| crystal | symmetry | theory | remark | average volume per atom [Å^3/atom] | lab value |
|---|---|---|---|---|---|
| LiNaPb2BrCl5 | P1 | PBEsol | - | 26.9 | - |
| Ag10CuAu3 | Pm | EAM (force field) | - | 16.7 | - |
| SrYGa4 | I-4m2 | PBEsol | - | 22.2 | - |
| GaScInN3 | Cc | HSE06 | - | 13.7 | - |
| YLuCl3F3 | Fmm2 | PBEsol | - | 26.0 | - |
| Au2Zn3 | Fdd2 | r2SCAN | - | 15.4 | - |
| HfSn2SiO8 | Immm | HSE06 | - | 11.1 | - |
| In2Al2PAs3 | Cmm2 | HSE06 | - | 24.8 | - |
| La4Sn2O | I4/mmm | r2SCAN+D3(BJ)-ATM | - | 29.6 | - |
| Mg4SnSb | P4/mmm | PET-OMat-S (machine-learned potential) | - | 27.1 | - |
| Ta5NbW6 | Immm | PET-MAD-S 1.6 (machine-learned potential) | - | 16.9 | - |
| Sc3Ag3TeSe5 | P31m | PBEsol | - | 21.5 | - |
| BeZn2CdSeTe3 | Cm | r2SCAN | - | 27.1 | - |
| KAgReBr5Cl | P1 | HSE06 | - | 33.8 | - |
| BaCa4Te3Se2 | Cm | r2SCAN | - | 32.0 | - |
| NaLi5Te2F2 | I4/mmm | PET-MAD-S 1.6 (machine-learned potential) | - | 15.8 | - |
| W3Mo2S6Se4 | Cm | r2SCAN+D3(BJ) | - | 19.0 | - |
| BaNiSi | P4/nmm | PBEsol | - | 25.8 | - |
| SrLa4Se5 | I4/mmm | r2SCAN | - | 28.8 | - |
| Ca3PBrCl2 | P4/mmm | r2SCAN | - | 27.2 | - |
| MgCdHf2Pt3 | Pm | PBEsol | doubtful: it relaxed to a cell whose proportions differ from the given one's by over 8% | 18.5 | - |
| Zr2NiGeSi | C2/m | vdW-DF3-opt2 | - | 16.3 | - |
| lithium aluminum selenide | P-4m2 | HSE06 | - | 22.9 | - |
| uranium nitride | Fm-3m | r2SCAN | doubtful | 14.6 | volume = 14.56 Å³/atom (diffraction) |
| Mg4Hg4SeSTe6 | Cm | PET-OMat-S (machine-learned potential) | - | 33.5 | - |
| BaRh2Sn | P63/mmc | PBEsol | - | 24.6 | - |
| Mn3BeSe4 | P-43m | r2SCAN | not the ground state | 23.5 | - |
| Ni7In3 | C2/m | r2SCAN | - | 13.1 | - |
| HgZn4Te5 | Imm2 | PET-OMAD-S+D3(BJ) (machine-learned potential) | - | 28.1 | - |
| CrSn2 | Fddd | r2SCAN | not the ground state; doubtful | 22.5 | - |
| Ag4Cu3 | C2/m | PBEsol | - | 14.4 | - |
| CsGeBiBr6 | P312 | r2SCAN | - | 42.2 | - |